Q: What does PBE+D3(BJ) give for monoclinic stannic chloride [P2/c] (+2.4% biaxial strain in the (001) plane, other dimensions held)?
A: The strain energy per atom is 1.209 meV/atom and the average of the two in-plane principal stresses (tension taken as positive) is 0.434 GPa.

Measurements on Ag (Fm-3m) find a shear modulus of 30.3 GPa (fcc), a Young's modulus of 83 GPa (fcc), a C11 of 122.2 GPa (single crystal) and a C12 of 93.4 GPa (A1, single crystal, 298 K, adiabatic).
Task: estimate the r²SCAN result for metallic silver.
Answer: density of electronic states g(E) within roughly 0.2 eV on either side of the Fermi level 0.258 states/eV per atom, average Fermi velocity 14.71 10⁵ m/s, polycrystalline shear modulus in the Voigt-Reuss-Hill approximation 30.06 GPa, Young's modulus E in the Hill approximation 82.30 GPa, elastic constant C11 125.9 GPa and elastic constant C12 94.03 GPa

Task: estimate the vdW-DF-C09 result for monoclinic ordered In₀.₁₂₅Al₀.₈₇₅P₀.₆₂₅As₀.₃₇₅ [Cm].
Answer: m_e* 0.34 m0

Q: What does PBE give for trigonal Ga₂AgLiSi₂ [P-3m1] (at 6 GPa)?
A: The calculated E_g is 0.00 eV.

Task: estimate the PET-MAD-S 1.6 (machine-learned potential) result for Mo2Ga [P63/mmc].
Answer: lowest zone-centre optic mode frequency (negative when imaginary) -94.67 cm⁻¹

Task: estimate the PBEsol result for tetragonal MnLa₂Ba₂O₆ [I4/mmm] (-0.5% uniaxial strain along [110]).
Answer: total magnetic moment per atom 0.36 μB per atom

Task: estimate the LDA (VWN) result for B2NAs [P-6m2] (on the lattice of B2NP).
Answer: calculated E_g 0.00 eV

Task: estimate the RPBE result for monoclinic GaScO₃ [C2/m].
Answer: m_e* 0.46 m0

Q: What does r²SCAN give for tetragonal ordered BaZr₀.₅Hf₀.₅O₃ [P4/mmm] (at 8 GPa)?
A: The volume is 14.1 Å^3/atom.

Task: estimate the rSCAN result for orthorhombic VHf₃O₈ [Pmmm].
Answer: largest local spin magnetic moment μ_spin 1.057 μB

Q: What does PBE give for monoclinic NiAgPt₂Si₄ [Pm]?
A: The density of electronic states g(E) within roughly 0.2 eV on either side of the Fermi level is 0.366 states/eV per atom.

When unstrained Bi2O3 (P-421c) is measured, the volume is 16.88 Å³/atom (diffraction).
Task: estimate the r²SCAN+D3(BJ) result for cubic bismuth trioxide [Fd-3m] (-0.5% biaxial strain in the (111) plane).
Answer: volume 17.4 Å^3/atom

Task: estimate the PET-OMat-S (machine-learned potential) result for hexagonal Sn₃Mg [P6₃/mmc].
Answer: lowest zone-centre optic mode frequency (negative when imaginary) 28.41 cm⁻¹

Task: estimate the PET-OMat-S (machine-learned potential) result for hexagonal In₅C₃N [P6₃mc].
Answer: polycrystalline shear modulus in the Voigt-Reuss-Hill approximation 49.03 GPa, Young's modulus E in the Hill approximation 125.2 GPa, elastic constant C11 171.6 GPa, elastic constant C12 77.02 GPa, elastic constant C13 52.49 GPa and elastic constant C33 144.3 GPa

Task: estimate the PBEsol result for a sheet of CuTe₂Cl.
Answer: calculated lowest direct bandgap 1.158 eV

Q: What does EAM (force field) give for cubic ReW₃ [Pm-3n]?
A: The volume is 15.6 Å^3/atom.

Q: What does PBE give for cubic ordered Sc₀.₂₅In₀.₇₅N [Pm-3m] (+2.4% uniaxial strain along [111], other dimensions held)?
A: The lowest zone-centre optic mode frequency (negative when imaginary) is 107.6 cm⁻¹.

Task: estimate the MACE-MPA-0 (machine-learned potential) result for trigonal Ni₂RhFe [P3m1].
Answer: lowest zone-centre optic mode frequency (negative when imaginary) 89.58 cm⁻¹

Task: estimate the SevenNet-0 (machine-learned potential) result for orthorhombic CoFeF₄ [Cmmm] (-2.4% uniaxial strain along [010], other dimensions held).
Answer: strain energy per atom 3.617 meV/atom and applied uniaxial stress (σ > 0 for tension) -3.957 GPa

Task: estimate the MACE-MPA-0 (machine-learned potential) result for rhombohedral Co₂NiRu [R3m] (remark: without LO-TO splitting).
Answer: highest optical phonon frequency at Γ 231 cm⁻¹

Task: estimate the LDA result for monoclinic ordered Sn₀.₂₅Ge₀.₇₅Se₀.₇₅Te₀.₂₅ [Pm] (+1.5% uniaxial strain along [010], other dimensions held).
Answer: reciprocal of the direction-averaged inverse hole effective mass 0.324 m0

Task: estimate the PBE+D4 result for tetragonal ordered In₀.₅Al₀.₅Sb [I-42d] (+3% biaxial strain in the (001) plane, other dimensions held) (remark: doubtful: the gap is so narrow that the bands may be crossed or inverted).
Answer: calculated E_g 0.10 eV

Q: What does SevenNet-0+D3(BJ) (machine-learned potential) give for orthorhombic InAgAsCl [I2₁2₁2₁] (-1.5% biaxial strain in the (001) plane) (remark: doubtful: it relaxed to a cell whose proportions differ from the given one's by over 8%)?
A: The volume is 27.5 Å^3/atom.

Task: estimate the MACE-MPA-0 (machine-learned potential) result for monoclinic Ag₃LiCl₄ [C2/m].
Answer: lowest zone-centre optic mode frequency (negative when imaginary) 16.61 cm⁻¹

Q: What does PBE give for rhombohedral ordered In₀.₅Ga₀.₅AlO₃ [R3]?
A: The cell length a is 5.083 Å, the cell length c is 13.58 Å, the density is 5.485 g cm⁻³ and the mean NN distance is 1.939 Å.

Q: What does PBEsol give for WCr3O8 [Cmmm] (-1.6% biaxial strain in the (001) plane)?
A: The density of electronic states g(E) within roughly 0.4 eV on either side of the Fermi level is 0.289 states/eV per atom, the near-E_F spin polarization is 71.83 %, the largest local spin magnetic moment μ_spin is 2.496 μB and the average of the two in-plane principal stresses (tension taken as positive) is -6.589 GPa.

Task: estimate the GFN1-xTB (tight binding) result for monoclinic ordered MoS₁.₅Se₀.₅ [P2₁/m] (+0.5% uniaxial strain along [010]) (remark: doubtful: it relaxed to a cell whose proportions differ from the given one's by over 8%).
Answer: volume 18.6 Å^3/atom

Task: estimate the rVV10 result for tetragonal sodium bismuth disulfide [I4₁/amd].
Answer: reciprocal of the direction-averaged inverse hole effective mass 0.136 m0

Q: What does r²SCAN give for MoCrSi2 [P21] (remark: doubtful)?
A: The largest local spin magnetic moment μ_spin is 1.869 μB.

Task: estimate the PBEsol result for triclinic PbCuF₆ [P-1] (+2.25% shear strain between [001] and [100]).
Answer: largest local spin magnetic moment μ_spin 0.763 μB, strain energy per atom 0.787 meV/atom and shear stress 0.768 GPa

Task: estimate the PBE result for orthorhombic ordered GaAs₀.₇₅Sb₀.₂₅ [Pmm2].
Answer: ΔE_f -0.29 eV per atom

Task: estimate the PBEsol result for tetragonal Cd₃Mn [P4/mmm].
Answer: volume 18.4 Å^3/atom